Simulation summary

With r2SCAN, we obtain for HgIn2SnS6 (I41/amd) a bulk modulus of 56 GPa.
With r2SCAN+rVV10, we obtain for CdF₂·2H₂O (I4̄m2) a bulk modulus of 61 GPa.
With r2SCAN, we obtain for Pa₃Si (I4/mmm) a bulk modulus of 115 GPa.
With r2SCAN, we obtain for LaCo2Al9 (Cmc21) a bulk modulus of 99 GPa.
Calculations on AgF₃ (C2/c) with r2SCAN yield a bulk modulus of 32 GPa.
Experiment gives As2Se3 (amorphous) a bulk modulus of 14 GPa (adiabatic). With r2SCAN+rVV10, we obtain for monoclinic As₂Se₃ (P2₁/c) a bulk modulus of 21 GPa.
With r2SCAN, we obtain for Hf₂Sb (Pnnm) a bulk modulus of 121 GPa.
Calculations on Re6GaAs13 (R3m) with r2SCAN yield a bulk modulus of 177 GPa.
With r2SCAN+rVV10, we obtain for Sr2Cd2As3 (C2/m) a bulk modulus of 52 GPa.
Calculations on CaFeMoSb2(PO4)6 (R3) with r2SCAN+U yield a bulk modulus of 69 GPa.
Calculations on AlGaSiZr (I4̄m2) with r2SCAN yield a bulk modulus of 116 GPa.
Calculations on Be₄PoTe₃ (I4̄2m) with r2SCAN+rVV10 yield a bulk modulus of 59 GPa.
With r2SCAN+U, we obtain for Al₄AsMn₅NaO₂₄Si₅ (I4̄c2) a bulk modulus of 168 GPa.
In experiments on NSc (Fm-3m), the bulk modulus is 221 GPa (powder, synchrotron XRD in a diamond anvil cell to 53.9 GPa). With PBEsol, we obtain for rock salt NSc (Fm3̄m) a bulk modulus of 214 GPa.
Calculations on LiO₄Rh₂ (Fd3̄m) with r2SCAN yield a bulk modulus of 126 GPa.
Calculations on LiMg₃N₄SrY (C2/m) with r2SCAN yield a bulk modulus of 115 GPa.
Calculations on BiO₆ScSr₂ (P2₁/c) with r2SCAN yield a bulk modulus of 141 GPa.
With r2SCAN, we obtain for MgO₂V (R3̄m) a bulk modulus of 178 GPa.
With r2SCAN, we obtain for Al₂HfPt₅ (I4/mmm) a bulk modulus of 230 GPa.
Calculations on CoGaSc₂ (P4/mmm) with r2SCAN yield a bulk modulus of 93 GPa.
Calculations on Ba₃P₂Te₆ (R3̄c) with r2SCAN yield a bulk modulus of 23 GPa.
Calculations on NaLi2As (Fm-3m) with r2SCAN+rVV10 yield a bulk modulus of 38 GPa.
Calculations on Nb16N17 (Pmm2) with r2SCAN yield a bulk modulus of 311 GPa.
As measured, O2Zr (phase not stated) has a bulk modulus of 212 GPa. With r2SCAN, we obtain for O₂Zr (P2₁/m) a bulk modulus of 97 GPa.